GGA-PBE run on YAlN2 (P4/mmm), at 3 GPa finished: lattice parameter a = 3.249 Å, cell length c = 4.564 Å, ρ = 4.960 g/cm3, average nearest-neighbor distance = 2.282 Å, Al-site bond length averaged over the 6 nearest neighbours = 2.292 Å
r²SCAN run on IrCu5Al6 intermetallic (Pmmm) (remark: doubtful: the k-mesh, or the interpolation on it, may be too coarse) finished: lattice parameter a = 2.962 Å, unit-cell parameter b = 6.028 Å, cell length c = 8.733 Å
PBE+D3(BJ) run on gold gallium chloride AuGaCl4 (C2/m), at a pressure of 2 GPa (remark: doubtful) finished: lattice parameter a = 11.80 Å, unit-cell parameter b = 3.553 Å, cell length c = 6.903 Å, average nearest-neighbor distance = 2.274 Å, minimum first-shell coordination distance d_min of Cl = 2.198 Å, maximum first-shell bond length around chlorine = 2.540 Å
GGA-PBE run on molybdenum chromium silicide MoCr2Si6 (C222), -1.6% isotropic strain within the (001) plane finished: lattice parameter a = 4.433 Å, unit-cell parameter b = 7.631 Å, cell length c = 6.498 Å, ρ = 5.567 g/cm3, average nearest-neighbor distance = 2.484 Å, minimum first-shell coordination distance d_min of Si = 2.457 Å
GGA-PBEsol run on titanium chromium ruthenium nitride TiCrRu2N4 (P3m1), at a pressure of 2.5 GPa finished: lattice parameter a = 2.812 Å, cell length c = 10.68 Å, ρ = 8.131 g/cm3, average nearest-neighbor distance = 2.015 Å, Ru-site bond length averaged over the 6 nearest neighbours = 2.155 Å
rVV10 run on MnSb2Se4 (C2/m), FM finished: lattice parameter a = 13.34 Å, unit-cell parameter b = 4.050 Å, cell length c = 15.40 Å, ρ = 5.430 g/cm3, average nearest-neighbor distance = 2.687 Å, β (conventional cell) = 115.5 °; vs expt.: MnSb2Se4 (C2/m): a = 13.076, b = 3.965, c = 15.236 Å (single crystal, single-crystal X-ray diffraction, on the paper's own axes)
GGA-PBEsol run on Pt2PdNiSi4 (Pm) finished: lattice parameter a = 5.426 Å, unit-cell parameter b = 3.519 Å, cell length c = 5.894 Å, ρ = 9.852 g/cm3, average nearest-neighbor distance = 2.372 Å, β (conventional cell) = 90.12 °
PBE+D3(BJ) run on PrBiTe2Cl2 (P4mm), ε_[110] = +1%, uniaxial finished: lattice parameter a = 4.483 Å, cell length c = 8.220 Å, ρ = 6.794 g/cm3, average nearest-neighbor distance = 2.922 Å, minimum first-shell coordination distance d_min of Bi = 2.941 Å, maximum first-shell bond length around bismuth = 3.309 Å
GGA-PBEsol run on hafnium titanium selenide HfTiSe4 (I-4m2), at a pressure of 5 GPa finished: lattice parameter a = 5.085 Å, cell length c = 9.789 Å, ρ = 7.116 g/cm3, average nearest-neighbor distance = 2.527 Å, Se-site bond length averaged over the 3 nearest neighbours = 2.547 Å
PBE+U run on Ni6OF11 (Amm2) finished: lattice parameter a = 9.283 Å, unit-cell parameter b = 6.693 Å, cell length c = 6.646 Å
PBE+D3(BJ) run on GaBNP (P-6m2), at a pressure of 1 GPa finished: lattice parameter a = 3.196 Å, cell length c = 6.721 Å, ρ = 3.506 g/cm3, average nearest-neighbor distance = 1.845 Å
LDA run on Si2CO6 (C2) finished: lattice parameter a = 7.473 Å, unit-cell parameter b = 4.802 Å, cell length c = 5.044 Å, ρ = 3.013 g/cm3, average nearest-neighbor distance = 1.479 Å, β (conventional cell) = 91.25 °
GGA-PBEsol run on strontium calcium fluoride SrCa3F8 (Pm-3m), ε_[111] = +1%, uniaxial finished: lattice parameter a = 5.522 Å, ρ = 3.549 g/cm3, average nearest-neighbor distance = 2.373 Å, minimum first-shell coordination distance d_min of F = 2.366 Å, maximum first-shell bond length around fluorine = 2.834 Å, mean strain normal to the load axis = -0.325 %
GGA-PBEsol run on Ti3AlN (Pm-3m), at 1.5 GPa finished: lattice parameter a = 4.075 Å, ρ = 4.528 g/cm3, average nearest-neighbor distance = 2.207 Å, minimum first-shell coordination distance d_min of Al = 2.882 Å, maximum first-shell bond length around aluminum = 2.882 Å, volumetric strain = -0.845 %; vs expt.: Ti3AlN (Pm-3m) at ambient pressure: a = 4.112 Å (powder)
rev-vdW-DF2 run on Mg3GeO4 (Cm), -3% isotropic strain within the (010) plane finished: lattice parameter a = 4.155 Å, unit-cell parameter b = 4.290 Å, cell length c = 9.504 Å, ρ = 4.187 g/cm3, average nearest-neighbor distance = 1.995 Å, minimum first-shell coordination distance d_min of Ge = 1.904 Å
r²SCAN run on KNiPS4 (P42/mnm), +2% biaxial strain in the (001) plane finished: lattice parameter a = 8.446 Å, cell length c = 10.67 Å, ρ = 2.243 g/cm3, average nearest-neighbor distance = 2.254 Å, minimum first-shell coordination distance d_min of P = 2.041 Å, maximum first-shell bond length around phosphorus = 2.047 Å